DFT results

Within optB88-vdW, lithium tin arsenide (LiSn2As2) in R-3m, No. 166 is found to have a cell length a of 4.043 Å and a c of 25.561 Å. Mg7Si4O14(OH)2 in C2 was studied in r²SCAN, where its cell length a equals 10.192 Å, its length of lattice vector b equals 11.598 Å, its c equals 5.668 Å and its beta equals 126.40 degrees. Experimentally, Ba2BiInSe5 (Cmc21) has a = 4.328, b = 19.117, c = 13.181 Å (293 K, diffraction, on the paper's own axes). Within revPBE, barium bismuth indium selenide (Ba2BiInSe5) in Cmc21, No. 36 is found to have a cell length a of 4.398 Å, a length of lattice vector b of 19.666 Å and a c of 13.592 Å. Measurements on TiOs (Pm-3m) find a = 3.07 Å (CsCl type). Within BEEF-vdW, CsCl-type TiOs is found to have a cell length a of 3.097 Å.